Rb2KMoF6 (Fm-3m): calculated and measured properties

Volume
- calculated, r²SCAN: 18.62 Å³/atom
- calculated, GGA-PBE: 19.58 Å³/atom
- calculated, r2SCAN+U: 18.73 Å³/atom
- experiment: 17.69 Å³/atom (diffraction)

Density
- calculated, r²SCAN: 3.74 g/cm³
- calculated, GGA-PBE: 3.56 g/cm³
- calculated, r2SCAN+U: 3.72 g/cm³
- experiment: 3.92 g/cm³ (elpasolite, powder)